DFT results

When cupric chloride in P-3m1, trigonal is calculated with PBEsol+D3(BJ), the electronic density of states near the Fermi level (within about 0.2 eV) is 1.062 states/eV per atom, the Fermi-surface average of v_F is 1.588 10⁵ m/s, the spin polarization P close to the Fermi level is -93.68 %, the max. atomic spin moment m_s is 0.505 μ_B and the energy relative to the P4/mmm phase is -222.2 meV/atom. As measured, CuCl2 (C2/m) has an ordered moment of 0.5 μB (for Cu, at 2 K, by neutron diffraction, on a powder).
We ran HSE06@PBE on zincblende gallium(III) arsenide ((001) in-plane biaxial strain of +1.5%) and found that its calculated band-gap energy is 0.98 eV. Measurements on unstrained GaAs (F-43m) find a band gap of 1.43 eV (bulk).
When CdCuS2 in R3m, rhombohedral is calculated with PBE, the electronic density of states near the Fermi level (within about 0.2 eV) is 0.595 states/eV per atom and the Fermi-surface average of v_F is 3.646 10⁵ m/s.
We ran MEAM (force field) on CrNi3 in R-3m, rhombohedral and found that its average volume per atom is 11.2 Å^3/atom.